{"compound": "cubic Te2 Ti1", "space_group": "#227", "experiment": "Te2 Ti1 (P-3m1): volume 26.76 Å³/atom (diffraction)", "method": "PBEsol", "volume [Å³/atom]": 26.2}
{"compound": "monoclinic Sn1 Te4 V1", "space_group": "#10", "method": "PBE+D3(BJ)", "volume [Å³/atom]": 27.5}
{"compound": "monoclinic Au7 O4 Tl1", "space_group": "#12", "method": "PBE", "volume [Å³/atom]": 19.7}
{"compound": "Pd", "space_group": "Im-3m", "experiment": "Pd (Fm-3m): volume 14.75 Å³/atom (diffraction)", "method": "PET-OMat-S (machine-learned potential)", "volume [Å³/atom]": 15.4}
{"compound": "tetragonal La1 O4 Rb1 Ti1", "space_group": "#107", "method": "SevenNet-l3i5 (machine-learned potential)", "volume [Å³/atom]": 17.1}
{"compound": "Si2C3", "space_group": "R3m", "system": "at 3 GPa", "method": "Tersoff (force field)", "remark": "doubtful: it relaxed to a cell whose proportions differ from the given one's by over 8%", "volume [Å³/atom]": 10.0}
{"compound": "tetragonal Al4 Cu3 Ni1", "space_group": "#123", "system": "-0.75% equibiaxial strain in (110)", "method": "PET-OMat-S (machine-learned potential)", "volume [Å³/atom]": 12.8}
{"compound": "CrPbO4", "space_group": "Cmmm", "system": "-1% biaxial strain in the (001) plane", "experiment": "unstrained CrPbO4 (P21/c): volume 14.62 Å³/atom (diffraction)", "method": "PBEsol", "volume [Å³/atom]": 11.6}
{"compound": "monoclinic Ge1 O7 Sc2 Si1", "space_group": "#8", "method": "PBE", "volume [Å³/atom]": 12.3}
{"compound": "monoclinic Hf1 Mo1 Se4", "space_group": "#10", "method": "PBE+D3(BJ)", "volume [Å³/atom]": 21.2}
{"compound": "orthorhombic ordered GaSb0.5As0.5", "space_group": "#25", "system": "+1% equibiaxial strain in (001)", "method": "PBE", "volume [Å³/atom]": 27.1}
{"compound": "orthorhombic Ir2 Nb1 O8 Ru1", "space_group": "#35", "system": "-0.5% equibiaxial strain in (001)", "method": "SevenNet-l3i5 (machine-learned potential)", "volume [Å³/atom]": 11.2}
{"compound": "In2GaAs3", "space_group": "Imm2", "method": "PBE", "volume [Å³/atom]": 27.8}
{"compound": "orthorhombic ordered Sn0.25Ge0.75", "space_group": "#63", "method": "LDA", "volume [Å³/atom]": 25.4}
{"compound": "cubic SrZrO3", "space_group": "#221", "system": "+1% equibiaxial strain in (111)", "experiment": "unstrained SrZrO3 (Pnma): volume 13.79 Å³/atom (diffraction)", "method": "PBEsol", "volume [Å³/atom]": 14.3}
{"compound": "Ti3Co5", "space_group": "Im-3m", "method": "PBEsol", "volume [Å³/atom]": 11.8}
{"compound": "trigonal ordered In0.25Ga0.75Sb", "space_group": "#156", "method": "r2SCAN", "volume [Å³/atom]": 30.5}
{"compound": "fcc Sn", "experiment": "Sn (I41/amd): volume 27.06 Å³/atom (298 K, diffraction)", "method": "MACE-MPA-0 (machine-learned potential)", "volume [Å³/atom]": 27.5}
{"compound": "trigonal C1 N1 Nb1 Ti1", "space_group": "#156", "method": "PET-OMat-S (machine-learned potential)", "volume [Å³/atom]": 10.9}
{"compound": "TaNb4N5", "space_group": "Amm2", "system": "-0.8% biaxial strain in the (001) plane", "method": "r2SCAN", "volume [Å³/atom]": 10.7}
{"compound": "hexagonal Cd1 O1", "space_group": "#194", "experiment": "Cd1 O1 (Fm-3m): volume 12.94 Å³/atom (diffraction)", "method": "PBE+D3(BJ)", "volume [Å³/atom]": 18.4}
{"compound": "monoclinic Ag2 Pd1 Sn1", "space_group": "#6", "system": "uniaxial strain ∥ [001]: -3%", "method": "PBE", "volume [Å³/atom]": 18.4}
{"compound": "tetragonal Mg1 O2 Pb1", "space_group": "#129", "system": "uniaxial strain ∥ [001]: +1.6%", "method": "LDA", "volume [Å³/atom]": 17.5}
{"compound": "orthorhombic Mo1 Nb1", "space_group": "#65", "system": "+3% equibiaxial strain in (100)", "method": "r2SCAN", "volume [Å³/atom]": 17.3}